| compound | symmetry | case | functional | remark | calculated energy gap [eV] | observed |
|---|---|---|---|---|---|---|
| AlVAs2Br2 | I-4m2 | +1% equibiaxial strain in (001) | DFT (r2SCAN) | doubtful | 0.00 | - |
| senarmontite (Sb2O3) | - | - | r2SCAN+D4 | - | 3.43 | band gap = 4.2 eV (senarmontite) |
| CoNi3Si8 | Pmmm | +0.75% equibiaxial strain in (001) | DFT (PBEsol) | - | 0.00 | - |
| Fe2Si5 | P4/mmm | +1.5% equibiaxial strain in (001) | DFT (PBE) | - | 0.00 | - |
| PbHfS3 | Pnma | - | HSE06@PBE | - | 2.39 | - |
| wurtzite MgO | P63mc | at 4.5 GPa | GW (G0W0@PBE) | - | 5.89 | MgO (Fm-3m) at ambient pressure: band gap = 7.8 eV |
| Au2InGaO4 | C2/m | ε_[001] = -3%, uniaxial | LAK | - | 0.33 | - |
| InGa3Se3S | P3m1 | -1.6% equibiaxial strain in (0001) | PBE+D3(BJ) | - | 1.05 | - |